At the DFT-PBEsol level, AlB2 (space group P6/mmm) shows a square-wire resistivity ρ (w = 8 nm, T = 300 K) of 12.3 μΩ cm.
According to DD-r2SCANH with spin-orbit coupling, PbAs2O6 (space group P-31m, trigonal) has a calculated energy band gap of 4.65 eV.
At the HSE06+D3, of the electrons alone, at long wavelengths level, tetragonal BiOBr (space group P4/nmm) shows a refraction index of 2.458 and a birefringence Δn of 0.315. As measured, BiOBr (layered BiOBr, P4/nmm) has a refractive index of 2.2 (nanostructure, at 1550 nm, in the basal plane, spectral ellipsometry).
At the DFT (r2SCAN) level, LaFrO2 (space group R-3m, rhombohedral) shows a volume of 21.9 Å³ per atom.
According to hybrid DFT (HSE06), Zn2PI (space group P-4m2, tetragonal) has a calculated energy band gap of 1.98 eV.
At the DFT (r2SCAN) level, rock-salt lanthanum arsenide (space group Fm-3m, cubic) shows a formation enthalpy of -1.84 eV atom⁻¹. Measurements on it find a formation enthalpy of -73 kcal/mol (NaCl structure).
At the DFT-PBE level, InTi2B (space group P63/mmc, hexagonal) shows a volumetric mass density of 5.60 g/cm^3, an energy above the convex hull of competing phases of 113 meV per atom, a cohesive energy (E_coh) of 5.17 eV atom⁻¹ and a total DOS at the Fermi energy of 0.64 per eV per atom.
At the hybrid DFT (HSE06) level, scandium iodide (space group P63/mcm, hexagonal) shows a calculated smallest direct gap of 2.09 eV.
According to DFT (r2SCAN), double perovskite Cs2NaSbCl6 (space group Fm-3m) has a volumetric mass density of 3.30 g/cm^3, an energy above the convex hull of competing phases of -1 meV per atom and a cohesive energy (E_coh) of 3.08 eV atom⁻¹.
According to r2SCAN+rVV10, La3Ge2Br3 (space group C2/m, monoclinic) has a volume of 29.8 Å³ per atom.
At the DFT (r2SCAN) level, B2 CdAu shows a volumetric mass density of 13.65 g/cm^3, an energy above the convex hull of competing phases of 5 meV per atom, a cohesive energy (E_coh) of 2.46 eV atom⁻¹ and a total DOS at the Fermi energy of 0.24 per eV per atom. As measured, CdAu (trigonal, P31m) has a density of 14.02 g/cm³ (298 K, X-ray density, X-ray diffraction).
At the r2SCAN+rVV10 level, K7Rb5Se6 (space group Amm2, orthorhombic) shows a lowest optical phonon frequency of 18 cm⁻¹, a highest Γ-point phonon frequency including LO–TO splitting of 171 cm⁻¹ and a frequency of K vibrating in phase with its periodic images of 95 cm⁻¹.
At the r2SCAN+rVV10 level, TiO(OH)2 (space group Imm2) shows a net spin moment of 0.00 μB per atom.
At the DFT (r2SCAN) level, LuFeNiH6 (space group F-43m) shows a calculated smallest direct gap of 0.70 eV.
According to DFT (r2SCAN), Cs3Tl(TeO3)2 (space group P3) has a formation enthalpy of -1.44 eV atom⁻¹.
At the DFT (r2SCAN) level, TlAlO2 (space group I-42d) shows a highest hole effective mass in any crystal direction of 5.44 m_e, a VB1–VB2 splitting at the VBM of 0.52 eV, a minimum interband spacing to the next-higher band over near-edge electron states of 1.10 eV and a minimum energy spacing between the highest and second-highest valence bands near the band edge of 0.37 eV.